hafnium oxide HfO₂ (Pbca) by first-order quasi-harmonic phonons in HSE06 (with r2SCAN's k-mesh correction) → volume at 300 K with vibrations by HSE06 11.66 Å³ per atom, share of the positive part of the expansion at 300 K that modes with a negative Grüneisen parameter cancel, by HSE06 2 % [measured: volume 11.04 Å³/atom (diffraction)]